TaMoO in #5 by DFT (r2SCAN) => volume per atom 14.2 Å3/atom
Ni<sub>2</sub>ZrO<sub>4</sub> in #115 by r2SCAN+U => volume per atom 11.4 Å3/atom
KTlBiF6 in P21/c by DFT (r2SCAN) => volume per atom 16.9 Å3/atom
V<sub>4</sub>SiAs<sub>4</sub> in #59 by r2SCAN+rVV10 => volume per atom 14.7 Å3/atom
Na<sub>2</sub>OsF<sub>7</sub> in #2 by DFT (r2SCAN) => volume per atom 15.1 Å3/atom
Lu<sub>2</sub>Ta<sub>5</sub>V<sub>3</sub>Fe<sub>20</sub> in #119 by DFT (r2SCAN) => volume per atom 13.6 Å3/atom
Ca<sub>5</sub>Cu<sub>4</sub>S<sub>7</sub> in #164 by DFT (r2SCAN) => volume per atom 19.2 Å3/atom
Ti<sub>2</sub>RuO in #63 by DFT (r2SCAN) => volume per atom 12.8 Å3/atom
Ti5Co2AuC5 in Pmma by DFT-PBEsol => volume per atom 10.7 Å3/atom
La2Fe3Sn5 in P-1 by DFT (r2SCAN) => volume per atom 23.7 Å3/atom
FeRu<sub>3</sub> in #221 by DFT (r2SCAN) => volume per atom 13.2 Å3/atom
Ru<sub>3</sub>Si in #194 by DFT (r2SCAN) => volume per atom 13.3 Å3/atom
Ga<sub>2</sub>SiO<sub>3</sub> in #4 by DFT (r2SCAN) => volume per atom 14.5 Å3/atom
LaAl<sub>3</sub>Te<sub>6</sub> in #15 by r2SCAN+rVV10 => volume per atom 33.1 Å3/atom
CaCd<sub>2</sub>Cl<sub>6</sub> in #12 by DFT (r2SCAN) => volume per atom 27.0 Å3/atom
Rb3UTe4 in P2/c, #13 by r2SCAN+rVV10 => volume per atom 42.1 Å3/atom
BaBe3O4 in P-62c by DFT (r2SCAN) => volume per atom 10.8 Å3/atom
CsBiMnCl<sub>6</sub> in #149 by r2SCAN+U+rVV10 => volume per atom 34.3 Å3/atom
Co3In in P63/mmc by DFT (r2SCAN) => volume per atom 13.8 Å3/atom
FeRhO<sub>2</sub>(SO<sub>4</sub>) in #21 by r2SCAN+U+rVV10 => volume per atom 13.9 Å3/atom
TbFe2Al2B in P4/mmm, #123 by DFT (r2SCAN) => volume per atom 14.7 Å3/atom
CoSbO2(PO4) in P21/c by r2SCAN+U+rVV10 => volume per atom 11.2 Å3/atom
RuO3 in Imma by r2SCAN+rVV10 => volume per atom 13.1 Å3/atom
Sr<sub>3</sub>Mn<sub>2</sub>Sc<sub>2</sub>As<sub>2</sub>O<sub>5</sub> in #139 by hybrid DFT (HSE06) => volume per atom 16.8 Å3/atom
V<sub>4</sub>Mo<sub>7</sub>ReN<sub>16</sub> in #25 by DFT-PBEsol => volume per atom 9.9 Å3/atom
Zn4MoN4 in P21/c by DFT (r2SCAN) => volume per atom 12.9 Å3/atom
Cs<sub>4</sub>CdSbAs in #160 by DFT (r2SCAN) => volume per atom 52.3 Å3/atom
ZrSnSiO<sub>6</sub> in #14 by r2SCAN+rVV10 => volume per atom 11.1 Å3/atom
LaO(O2) in Cmcm by DFT (r2SCAN) => volume per atom 13.5 Å3/atom
WNF in #88 by DFT (r2SCAN) => volume per atom 12.3 Å3/atom
Ca2NiSi3 in Fmmm by DFT (r2SCAN) => volume per atom 19.9 Å3/atom
t-ZrO<sub>2</sub> by DFT (r2SCAN) => volume per atom 11.3 Å3/atom; vs measured: volume 11.16 Å³/atom (diffraction)